Computed values

With VASP (PBEsol), we obtain for ScCo (B₂) under conditions of cobalt richness 0.7 a relative surface area of {100} faces of 54.2 %, a ⟨Φ⟩ of 3.26 eV and a surface stress (mean) of 0.957 N/m.
With VASP (PBE), we obtain for As solute in (001)-oriented Si (−3% strain) in contact with Sb at Δμ = −0.28 eV a surface energy (E_surf) of 0.649 J m⁻², a clearing threshold in Δμ of -0.811 eV and a distance from a phase boundary of 0.53 eV.
Calculations on SiGe grown at 750 °C with 40% Ge and B doping of 10^20 cm⁻³ with HSE (25% exact exchange in Si, 33% in Ge) defect energies with mass action yield a log10 of the free hole concentration p in cm⁻³ of 19.99 and a supersaturation Δμ of 0.683 eV.
Calculations on Al₄As₃Sb (thickness 1.6 um, dopant conc. 1E+15 cm-3) with VASP (PBE) yield a VBR of 51.8 V, an electron ionization threshold energy of 2.57 eV and an electron drift velocity vd at breakdown of 0.652 10⁷ cm/s.
With VASP (PBEsol with hybrid band edges), we obtain for cubic GaN, doped with 10^16.2 cm⁻³ Mg and 10^19 cm⁻³ In, grown at 1400 °C with anion share 1 and 10^0 bar of hydrogen (remark: hydrogen from H2 or its compound with the anion, whichever gives it the lower chemical potential) an acceptor level measured from the valence-band edge of 0.127 eV.
Calculations on the (001) surface of NdIr2Si2 in I4/mmm with PET-MAD yield an ETS for N₂ dissociation (relaxed and evaluated with an ML potential) of -0.69 eV, a non-dissociative N₂ adsorption energy for structures optimised and evaluated with a machine-learning interatomic potential of -1.76 eV and an E_ads(dissociated N₂, adjacent fragments, MLIP//MLIP) of -4.34 eV.
Calculations on ilmenite-type zinc metasilicate in R3̄ with DD-r2SCANH with spin-orbit coupling yield a calculated bandgap energy of 7.52 eV.
Calculations on orthorhombic sodium orthonitrate in Pmn2₁ with r2SCAN yield a crystal density of 2.46 g cm⁻³, a formation energy ΔEcp relative to the most competing phases of 67 meV/atom and a crystal binding energy relative to isolated atoms of 3.50 eV/atom.
Calculations on tetragonal MgAcSi in I4/mmm with r2SCAN yield a formation energy ΔEcp relative to the most competing phases of 28 meV/atom and a DOS at EF of 0.27 per eV per atom.
Calculations on SmTh2N2F5 in P3m1 with r2SCAN yield a cell volume per atom of 14.2 Å^3/atom.
Experiment gives Li2TeO4 (P4122) a volume of 10.82 Å³/atom (diffraction). Calculations on triclinic lithium tellurate in P1̄ with r2SCAN yield a cell volume per atom of 10.8 Å^3/atom.
Calculations on the (0001) surface of hcp Hf in P63/mmc with r2SCAN yield an E_surf of 1.95 J m⁻².